Calculated properties

## GaSb in R-3m
AM05 results
atomic volume: 29.0 Å^3/atom

## KHI2 in I4/mcm, +3% biaxial strain in the (001) plane
r2SCAN results
a-axis length: 8.286 Å
cell parameter along the c axis: 8.460 Å
crystallographic density Dx: 3.361 g/cm3
average nearest-neighbor distance: 2.377 Å
shortest K–neighbor distance in the first coordination shell: 3.752 Å
longest K–X distance (X = first-shell neighbor): 3.752 Å

## Sc5YN6 in Pmmm
HSE06 results
remark: doubtful: it includes the strain energy of another functional's geometry
ΔEf: -2.05 eV atom⁻¹

## MgAl2Se4 in I-42m
PBEsol results
bulk modulus B: 39 GPa

## LaNiP in I4_1md
r2SCAN results
crystallographic density Dx: 6.633 g/cm3
average nearest-neighbor distance: 2.553 Å
a-axis length: 4.064 Å
cell parameter along the c axis: 13.86 Å
average of the 3 shortest interatomic distances from the P site: 2.328 Å

## Ba3Al2 in P-3m1
PET-OMAD-S (machine-learned potential) results
ΔEf: -0.01 eV atom⁻¹

## BaAu2O4 in I4_1/a, +1.2% uniaxial strain along [001]
HSE06 results
calculated band gap: 3.03 eV

## α-germanium nitride, +2.4% uniaxial strain along [11-20]
PBEsol results
calculated band gap: 1.98 eV

## AgCu in P4/mmm
N12 results
bulk modulus B: 115 GPa

## K2AgSb in Cmcm
PBEsol results
total (electronic + ionic) dielectric constant: 12.2

## ordered Mg0.75Hg0.25O in C2/m
DD-r²SCANH results
calculated band gap: 3.30 eV

## Pb3HgSe3Te in R3m
GFN1-xTB (tight binding) results
atomic volume: 26.2 Å^3/atom

## BeO in P42/mnm, at 5 GPa
WC results
calculated lowest direct band-gap energy E_dir: 7.157 eV
experiment: BeO (wurtzite, P63mc) at ambient pressure: band gap = 10.6 eV

## NbTi3N4 in Pmmm
r2SCAN results
crystallographic density Dx: 6.186 g/cm3
average nearest-neighbor distance: 2.116 Å
a-axis length: 3.020 Å
b lattice parameter: 4.288 Å
cell parameter along the c axis: 6.065 Å
average of the 6 shortest interatomic distances from the Nb site: 2.172 Å

## MgCdZn5Te7 in R3m
MACE-MPA-0 (machine-learned potential) results
ΔEf: -0.54 eV atom⁻¹

## trigonal silver dicyanamide
PBEsol results
remark: without LO-TO splitting
highest-frequency Γ mode without LO–TO splitting: 2376 cm-1